Simulation summary

compound & space group & case & theory & remark & calculated E_gap [eV] & experimental value \\
\hline
Be4CN8Si3 & C2, no. 5 & - & HSE06 & - & 4.91 & - \\
K2CdSnS4 & I-42m & +0.5% biaxial strain in the (110) plane & SCAN0 & - & 4.19 & unstrained K2CdSnS4 (monoclinic): band gap = 2.2 eV \\
defect stannite Ga2S4Zn & - & - & LDA & - & 1.89 & - \\
Al2As3In2Sb & P-4m2, no. 115 & - & LAK & - & 0.80 & - \\
antiperovskite Co3InN & - & - & GAM & - & 0.00 & - \\
AlBi2Ga2P & Imm2, no. 44 & - & OFR2 & - & 0.00 & - \\
In2BiSbS2 & Cm & - & HSE06+D3(BJ) & - & 1.19 & - \\
NbS2F2 & P-1 & at 1 GPa & HSE06+D3(BJ) & - & 2.63 & - \\
ilmenite-type MnNiO3 & R-3 & -1% biaxial strain in the (0001) plane & optB88-vdW+U & - & 2.38 & MnNiO3 (rhombohedral, R-3): band gap = 2.2 eV (nanostructure, UV-visible absorption) \\
lanthanum gallium selenide (LaGaSe2) & P21, no. 4 & at a pressure of 4 GPa & r2SCAN & - & 0.92 & - \\
aluminum oxide (Al2O3) & C2/m, no. 12 & - & HSE06 & - & 6.53 & Al2O3 (α, R-3c): band gap = 8.7 eV (single crystal) \\
BaAu3 & R-3m & - & HSE06 & - & 0.00 & - \\
Al2CaGe2O8 & P-3, no. 147 & lattice fixed to that of SrAl2Ge2O8 & HSE06 & - & 5.43 & - \\
As2BeIn2P2Sn & C2, no. 5 & - & HSE06 & - & 1.28 & - \\
barium nickel oxide (Ba3NiO4) & R-3c, no. 167 & -1.2% [11-20] uniaxial strain & HSEsol & - & 3.37 & - \\
PbO & P42/mnm & - & LDA & - & 0.00 & PbO (phase not stated): band gap = 2.8 eV \\
HgK2Se4Si & I-42m, no. 121 & +2.4% strain along the [001] axis, no transverse cell relaxation & LDA & - & 1.77 & - \\
yttrium indium scandium telluride (Y3InSc4Te4) & I4mm, no. 107 & - & TM & - & 0.00 & - \\
rubidium lithium arsenide (RbLi2As) & R-3m, no. 166 & lattice fixed to that of RbLi2Sb & HSE06 & - & 1.04 & - \\
Ta-Nb-Pd-Al compound TaNb2Pd6Al3 & Cmmm, no. 65 & - & HISS+SOC & - & 0.00 & - \\
Hg4PbSe4Te & I-4m2, no. 119 & lattice fixed to that of CdHg4Se4Te & GW (G0W0 from HSE06) & - & 0.57 & - \\
lithium yttrium lutetium arsenide (Li6YLuAs4) & C2/m, no. 12 & under biaxial strain of +2% in the (100) plane & DD-RSH-CAM+SOC & - & 0.57 & - \\
AlAs4In4P & Imm2, no. 44 & +1% [100] uniaxial strain & PBEsol & doubtful: the gap is so narrow that the bands may be crossed or inverted & 0.14 & - \\
AgAs2In3S2 & P-4m2, no. 115 & at a pressure of 4.5 GPa & optPBE-vdW & - & 0.00 & - \\